{"formula": "C2 La1 Sc1", "sg": "C2/m", "xc": "r2SCAN+rVV10", "atomic volume [A^3/atom]": 19}
{"formula": "LaF", "sg": "F-43m", "xc": "r2SCAN", "atomic volume [A^3/atom]": 25}
{"formula": "Ba2 Fe1 Mn1 Ni1 O10 Sm2 Zn1", "sg": "P-4m2", "xc": "r2SCANh", "atomic volume [A^3/atom]": 13}
{"formula": "B6 Ga1 Mn22", "sg": "F-43m", "xc": "r2SCAN", "atomic volume [A^3/atom]": 11}
{"formula": "Co2 O24 P6 Ti3 V1", "sg": "R3", "xc": "r2SCAN+U", "atomic volume [A^3/atom]": 12}
{"formula": "B1 Cr2 In1 S6", "sg": "P42/nnm", "xc": "r2SCAN+rVV10", "atomic volume [A^3/atom]": 18}
{"formula": "TiFeAl", "sg": "Imma", "xc": "r2SCAN", "atomic volume [A^3/atom]": 14}
{"formula": "As1 F3 Mn1 Pt2", "sg": "P-1", "xc": "r2SCAN+rVV10", "atomic volume [A^3/atom]": 16}
{"formula": "Mn1 O4 V1", "sg": "I41md", "xc": "r2SCAN+U", "atomic volume [A^3/atom]": 10}
{"formula": "Bi3 W1", "sg": "Pmma", "xc": "r2SCAN+rVV10", "atomic volume [A^3/atom]": 29}
{"formula": "Co1 N1 Sr1", "sg": "Cmcm", "xc": "HSE06", "atomic volume [A^3/atom]": 20}
{"formula": "In1 O6 Rh1 V1", "sg": "Pm", "xc": "r2SCAN", "atomic volume [A^3/atom]": 12}
{"formula": "Cs5 In1 Te4", "sg": "I222", "xc": "r2SCAN+rVV10", "atomic volume [A^3/atom]": 54}
{"formula": "Al1 Bi1 O5 Sr2", "sg": "Pc", "xc": "r2SCAN", "atomic volume [A^3/atom]": 16}
{"formula": "Au1 Cr1 F7", "sg": "P21", "xc": "r2SCAN+U+rVV10", "atomic volume [A^3/atom]": 14}
{"formula": "Co1 Ni2 P1 Zr1", "sg": "F-43m", "xc": "r2SCAN+rVV10", "atomic volume [A^3/atom]": 12}
{"formula": "In3 O6 W1", "sg": "Cm", "xc": "r2SCAN", "atomic volume [A^3/atom]": 16}
{"formula": "Ni1 Pt1 S2", "sg": "Pm", "xc": "r2SCAN+rVV10", "atomic volume [A^3/atom]": 16}
{"formula": "Ba2 Ni1 O5 Pd1", "sg": "P-1", "xc": "r2SCAN+U", "atomic volume [A^3/atom]": 15}
{"formula": "barium pernitride (BaN2)", "sg": "P42/mnm", "xc": "r2SCAN", "atomic volume [A^3/atom]": 20, "lab value": "BaN2 (C2/c): volume = 18.39 Å³/atom (295 K, diffraction)"}
{"formula": "Cr3 O5", "sg": "C2/c", "xc": "r2SCAN+U", "atomic volume [A^3/atom]": 10}
{"formula": "Cl6 Ge1 In1 Rb1", "sg": "P3", "case": "spin polarisation off", "xc": "r2SCAN", "atomic volume [A^3/atom]": 32}
{"formula": "Br6 Mn3 Se3 Y2", "sg": "R3c", "xc": "r2SCAN", "atomic volume [A^3/atom]": 33}
{"formula": "C2 In3", "sg": "P-1", "xc": "r2SCAN", "atomic volume [A^3/atom]": 20}
{"formula": "Au2 Ru1 Te3", "sg": "Pm", "xc": "r2SCAN+rVV10", "atomic volume [A^3/atom]": 23}
{"formula": "InGaSnO5", "sg": "P2/m", "xc": "r2SCAN", "atomic volume [A^3/atom]": 13}
{"formula": "Li2 S4 Sn3", "sg": "R-3m", "xc": "r2SCAN+rVV10", "atomic volume [A^3/atom]": 22}
{"formula": "ordered Cs4Te0.5S0.5", "sg": "Fm-3m", "xc": "r2SCAN+rVV10", "atomic volume [A^3/atom]": 77}
{"formula": "Mn2HfSe4", "sg": "P21/m", "xc": "r2SCAN+rVV10", "atomic volume [A^3/atom]": 22}
{"formula": "orthorhombic perovskite CaVO3", "xc": "r2SCAN+U", "atomic volume [A^3/atom]": 11}
{"formula": "O7 Ru2 Si1", "sg": "C2/c", "xc": "r2SCAN+rVV10", "atomic volume [A^3/atom]": 11}
{"formula": "P3 Ru2 Ti1", "sg": "P21/c", "xc": "r2SCAN+rVV10", "atomic volume [A^3/atom]": 14}